Calculated properties

Q: What does PBEsol+U give for Sr2Zn3O5 [Immm]?
A: The computed smallest direct gap is 1.671 eV.

Q: What does GGA-PBEsol give for Ga₄AlAs₃Sb₂(11-20) surface [R3m, No. 160] (4.1 Å film)?
A: The computed smallest direct gap is 1.530 eV.

Task: estimate the r2SCAN+SOC result for In₂Al₃P₂As₃(100) surface [C2, No. 5] (4.5 Å film).
Answer: computed smallest direct gap 0.683 eV

Task: estimate the HISS result for a (100)-oriented surface of copper indium aluminum telluride Cu₂InAlTe₄ [I-42m, No. 121] (9.1 Å film).
Answer: computed smallest direct gap 1.595 eV

Q: What does r²SCAN give for the (100) surface of InAl2As3 [Pmn21] (6.2 Å film)?
A: The computed smallest direct gap is 1.024 eV.

Task: estimate the GGA-PBEsol result for bismuth indate (BiInO₃) [Pnma, No. 62].
Answer: computed smallest direct gap 2.555 eV

Task: estimate the HISS result for MgAg₂GeSe₄ [I-4, No. 82].
Answer: computed smallest direct gap 1.877 eV and hole mass (harmonic mean over directions) 0.429 m_e

Task: estimate the GGA-PBEsol result for a (11-20)-oriented surface of rubidium niobium chloride RbNbCl₆ [R-3, No. 148] (14.1 Å film).
Answer: computed smallest direct gap 2.190 eV

Q: What does HSE give for a (11-20)-oriented surface of magnesium lead tin sulfide Mg₂Pb₂SnS₅ [R3m, No. 160] (3.9 Å film)?
A: The computed smallest direct gap is 3.087 eV.

Q: What does HSE give for a (010)-oriented surface of cadmium mercury zinc selenide CdHgZnSe₃ [Cm, No. 8] (8.4 Å film)?
A: The computed smallest direct gap is 1.979 eV.

Q: What does HSE give for MgCdZn4O6 [C2/m]?
A: The computed smallest direct gap is 2.681 eV.

Q: What does HISS give for a sheet of NiS2 [P21/c] (1 layer)?
A: The computed smallest direct gap is 3.345 eV.

Q: What does r²SCAN give for NaHClBr(010) surface [Cm, No. 8] (6.6 Å film)?
A: The computed smallest direct gap is 5.217 eV.

Task: estimate the PBEsol+D3(BJ) result for Cd₃STe₂(11-20) surface [P3m1, No. 156] (11.1 Å film).
Answer: computed smallest direct gap 1.161 eV

Task: estimate the GGA-PBEsol result for a (001)-oriented surface of strontium selenite (SrSeO₃) [P2₁/m, No. 11] (18.7 Å film).
Answer: computed smallest direct gap 3.629 eV

Q: What does HSE give for a (001)-oriented surface of gold aluminum sulfide AuAlS₂ [C2/c, No. 15] (11.7 Å film)?
A: The computed smallest direct gap is 2.736 eV.

Task: estimate the HSE12s result for a (110)-oriented surface of radium silicide Ra₂Si [Fm-3m, No. 225] (11.4 Å film) (remark: doubtful: the gap is so narrow that the bands may be crossed or inverted).
Answer: computed smallest direct gap 0.221 eV

Task: estimate the HSE12 result for a (010)-oriented surface of barium magnesium fluoride (BaMgF₄) [Cmc2₁, No. 36] (7.3 Å film).
Answer: computed smallest direct gap 9.135 eV
In experiments on bulk BaMgF4 (Cmc21), the optical gap is 9.5 eV (absorption onset from transmission and excitation spectra).

Task: estimate the LDA result for the (001) surface of Ca2MgS3 [Immm] (11.6 Å film).
Answer: computed smallest direct gap 2.369 eV

Task: estimate the r²SCAN result for a (100)-oriented surface of aluminum titanium tantalum oxide AlTiTaO₆ [P4₂nm, No. 102] (9.2 Å film).
Answer: computed smallest direct gap 2.889 eV

Task: estimate the HSE result for a (100)-oriented surface of yttrium copper sulfide YCuS₂ [Pnma, No. 62] (13.3 Å film).
Answer: computed smallest direct gap 2.923 eV

Task: estimate the r²SCAN result for a (111)-oriented surface of cesium thorium chloride Cs₂ThCl₆ [Fm-3m, No. 225] (18.5 Å film).
Answer: computed smallest direct gap 5.346 eV

Q: What does HISS give for the (11-20) surface of NaGeP [P63mc] (9.0 Å film)?
A: The computed smallest direct gap is 1.064 eV.

Task: estimate the r²SCAN result for a (110)-oriented surface of cesium beryllium chloride CsBeCl₃ [C2/m, No. 12] (14.0 Å film).
Answer: computed smallest direct gap 6.243 eV